Computed values

According to r²SCAN, TiTaNbMo₆ [P312, trigonal] ((0001) plane strained biaxially by +0.75%) has a length of lattice vector a of 7.796 Å, a unit-cell edge length c of 2.779 Å, a crystallographic density D_x of 10.19 g cm⁻³, a mean nearest-neighbour (NN) spacing of 2.739 Å, a shortest bond length from Mo to its first coordination sphere of 2.723 Å and a first-shell Mo bond distance (max.) of 2.779 Å.
At the HSE level, KClF6 [R-3m] shows a length of lattice vector a of 5.425 Å, a unit-cell edge length c of 14.87 Å, a crystallographic density D_x of 2.478 g cm⁻³, a mean nearest-neighbour (NN) spacing of 1.934 Å, a shortest bond length from K to its first coordination sphere of 3.078 Å and a first-shell K bond distance (max.) of 3.078 Å.
At the GGA-PBEsol level, UNiP₂ [P4/nmm, tetragonal] ((001) plane strained biaxially by +0.5%) shows a length of lattice vector a of 3.714 Å, a unit-cell edge length c of 8.903 Å, a crystallographic density D_x of 9.701 g cm⁻³, a mean nearest-neighbour (NN) spacing of 2.509 Å, a shortest bond length from U to its first coordination sphere of 2.802 Å and a first-shell U bond distance (max.) of 2.990 Å.
At the r²SCAN level, HfZrB [P2/m] (+1.6% biaxial strain in the (001) plane) shows a length of lattice vector a of 5.606 Å, a lattice parameter b of 3.231 Å, a unit-cell edge length c of 11.38 Å, a crystallographic density D_x of 9.158 g cm⁻³, a mean nearest-neighbour (NN) spacing of 2.488 Å and a shortest bond length from Zr to its first coordination sphere of 2.530 Å.
According to r²SCAN, BaCu₂S₂ [I4/mmm, tetragonal] has a length of lattice vector a of 3.888 Å, a unit-cell edge length c of 12.63 Å, a crystallographic density D_x of 5.713 g cm⁻³, a mean nearest-neighbour (NN) spacing of 2.565 Å, a shortest bond length from Ba to its first coordination sphere of 3.269 Å and a first-shell Ba bond distance (max.) of 3.269 Å. Experimentally, it has a = 3.91 Å.
According to GGA-PBEsol, CoAg [R3̄m, rhombohedral] (at 2 GPa) has a length of lattice vector a of 2.661 Å, a unit-cell edge length c of 13.25 Å, a crystallographic density D_x of 10.23 g cm⁻³, a mean nearest-neighbour (NN) spacing of 2.661 Å, a shortest bond length from Co to its first coordination sphere of 2.661 Å and a first-shell Co bond distance (max.) of 2.690 Å.
According to r2SCAN+D3(BJ), C22H10Cl4N2 [P-1] (at 4 GPa) has a length of lattice vector a of 6.635 Å, a lattice parameter b of 8.152 Å, a unit-cell edge length c of 8.332 Å, a crystallographic density D_x of 1.915 g cm⁻³, a mean nearest-neighbour (NN) spacing of 1.234 Å and a shortest bond length from H to its first coordination sphere of 1.079 Å.
According to r2SCAN+rVV10, ordered FeS₀.₂₅Te₀.₇₅ [P4mm, tetragonal] has a length of lattice vector a of 3.642 Å, a unit-cell edge length c of 12.88 Å, a crystallographic density D_x of 6.205 g cm⁻³ and a mean nearest-neighbour (NN) spacing of 2.494 Å.
According to r²SCAN, SrIr₃Ga₂ [P6/mmm, hexagonal] has a length of lattice vector a of 5.612 Å, a unit-cell edge length c of 3.906 Å, a crystallographic density D_x of 12.53 g cm⁻³, a mean nearest-neighbour (NN) spacing of 2.655 Å, a shortest bond length from Ga to its first coordination sphere of 2.537 Å and a first-shell Ga bond distance (max.) of 2.537 Å.
At the r²SCAN level, PdTaF6 [Fm-3m] (at 2 GPa) shows a length of lattice vector a of 8.450 Å, a crystallographic density D_x of 4.419 g cm⁻³, a mean nearest-neighbour (NN) spacing of 1.955 Å, a shortest bond length from F to its first coordination sphere of 1.902 Å, a first-shell F bond distance (max.) of 1.902 Å and a volume change of -4.534 %.
According to r2SCAN+rVV10, PtSe₂ [P2₁/c, monoclinic] has a length of lattice vector a of 4.201 Å, a lattice parameter b of 5.678 Å, a unit-cell edge length c of 5.860 Å, a crystallographic density D_x of 8.689 g cm⁻³, a mean nearest-neighbour (NN) spacing of 2.427 Å and an angle β between the conventional lattice vectors a and c of 105.1 °. In the lab, PtSe2 (P-3m1) shows a density of 9.53 g/cm³.
At the r²SCAN level, Cs₂MnFeC₆N₆ [Fm3̄m, cubic] shows a length of lattice vector a of 10.49 Å, a crystallographic density D_x of 3.067 g cm⁻³ and a mean nearest-neighbour (NN) spacing of 1.598 Å.